We ran GGA-PBE on Fe2Pt3Mn3 (P-4m2, tetragonal) (remark: not the ground state) and found that its volumetric mass density is 12.55 g/cm³, its mean NN distance is 2.660 angstrom, its a is 3.761 angstrom, its cell length c is 8.064 angstrom and its average of the 12 shortest interatomic distances from the Mn site is 2.723 angstrom.

We ran GGA-PBEsol on Te (Pbam, orthorhombic) (4 GPa) and found that its volumetric mass density is 7.244 g/cm³, its mean NN distance is 3.063 angstrom and its minimum nearest-neighbour distance for Te is 3.063 angstrom. In the lab, Te (A8, P3121) at ambient pressure shows a density of 6.23 g/cm³ (X-ray).

We ran GGA-PBEsol on Co6PtPd (P4/mmm, tetragonal) and found that its volumetric mass density is 11.68 g/cm³, its mean NN distance is 2.540 angstrom, its a is 3.599 angstrom, its cell length c is 7.189 angstrom and its average of the 12 shortest interatomic distances from the Pd site is 2.540 angstrom.

When NbSe2 (I4_1/amd, tetragonal) is calculated with GGA-PBEsol, the volumetric mass density is 6.621 g/cm³, the mean NN distance is 2.538 angstrom, the a is 5.065 angstrom, the cell length c is 9.811 angstrom and the average of the 3 shortest interatomic distances from the Se site is 2.567 angstrom. Experiment gives NbSe2 (P63/mmc) a density of 6.25 g/cm³.

When CdZnSSe (P-6m2, hexagonal) is calculated with rev-vdW-DF2, the volumetric mass density is 4.533 g/cm³, the mean NN distance is 2.475 angstrom, the a is 4.140 angstrom, the cell length c is 14.26 angstrom and the average of the 3 shortest interatomic distances from the Cd site is 2.467 angstrom.

When Ta2O5 (Pbam, orthorhombic) is calculated with GGA-PBE, the volumetric mass density is 5.880 g/cm³, the mean NN distance is 1.874 angstrom, the a is 5.754 angstrom, the cell parameter along the b axis is 12.03 angstrom, the cell length c is 3.606 angstrom and the minimum nearest-neighbour distance for Ta is 1.829 angstrom. When Ta2O5 (α, tetragonal) is measured, the density is 8.53 g/cm³ (X-ray).

We ran DFT-LDA on wurtzite InSb (P63mc) and found that its volumetric mass density is 5.867 g/cm³, its mean NN distance is 2.789 angstrom, its a is 4.545 angstrom, its cell length c is 7.484 angstrom and its average of the 4 shortest interatomic distances from the Sb site is 2.791 angstrom. In experiments on InSb (P63mc), a = 4.571, c = 7.522 Å (nanostructure, X-ray diffraction). In experiments on InSb (cubic, F-43m), the density is 5.78 g/cm³.

We ran rev-vdW-DF2 on W3MoSe8 (Pmm2, orthorhombic) and found that its volumetric mass density is 8.598 g/cm³, its mean NN distance is 2.544 angstrom, its a is 3.303 angstrom, its cell parameter along the b axis is 13.07 angstrom, its cell length c is 5.721 angstrom and its average of the 3 shortest interatomic distances from the Se site is 2.544 angstrom.

We ran GGA-PBEsol on Au2ZnSnSe4 (Aem2, orthorhombic) and found that its volumetric mass density is 7.236 g/cm³, its mean NN distance is 2.478 angstrom, its a is 8.267 angstrom, its cell parameter along the b axis is 8.473 angstrom and its cell length c is 11.71 angstrom.

We ran GGA-PBE on Ta4CBr (P4mm) and found that its volumetric mass density is 13.04 g/cm³, its mean NN distance is 2.511 angstrom, its a is 3.208 angstrom, its cell length c is 10.10 angstrom and its average of the 5 shortest interatomic distances from the C site is 2.264 angstrom.

When CuAu-ordered InGaP2 (P-4m2) is calculated with GGA-PBEsol, the volumetric mass density is 4.514 g/cm³, the mean NN distance is 2.418 angstrom, the a is 3.992 angstrom, the cell length c is 5.691 angstrom and the average of the 4 shortest interatomic distances from the P site is 2.453 angstrom.

When GeSn2C2 (R3m, rhombohedral) is calculated with rev-vdW-DF2, the volumetric mass density is 6.384 g/cm³, the mean NN distance is 2.166 angstrom, the a is 3.166 angstrom, the cell length c is 60.07 angstrom and the average Sn-site bond length (first coordination sphere) is 3.134 angstrom.

We ran PBE+D3(BJ) on SnWS4 (Cm) and found that its volumetric mass density is 5.953 g/cm³, its mean NN distance is 2.439 angstrom, its a is 11.62 angstrom, its cell parameter along the b axis is 3.341 angstrom, its cell length c is 6.295 angstrom and its conventional-cell β is 100.6 °.

When Ga6BSi2 (P-62m, hexagonal) is calculated with GGA-PBE, the volumetric mass density is 5.425 g/cm³, the mean NN distance is 2.594 angstrom, the a is 6.986 angstrom, the cell length c is 3.514 angstrom and the average Ga-site bond length (first coordination sphere) is 2.839 angstrom.

We ran r2SCAN+D3(BJ) on Bi5GaSe4Te5 (P3m1) and found that its volumetric mass density is 7.412 g/cm³, its mean NN distance is 2.945 angstrom, its a is 4.222 angstrom, its cell length c is 30.02 angstrom and its average of the 6 shortest interatomic distances from the Ga site is 2.844 angstrom.

We ran GGA-PBEsol on CuScW2O8 (C2/c, monoclinic) and found that its volumetric mass density is 7.441 g/cm³, its mean NN distance is 1.893 angstrom, its a is 9.477 angstrom, its cell parameter along the b axis is 11.51 angstrom, its cell length c is 4.947 angstrom and its conventional-cell β is 91.05 °.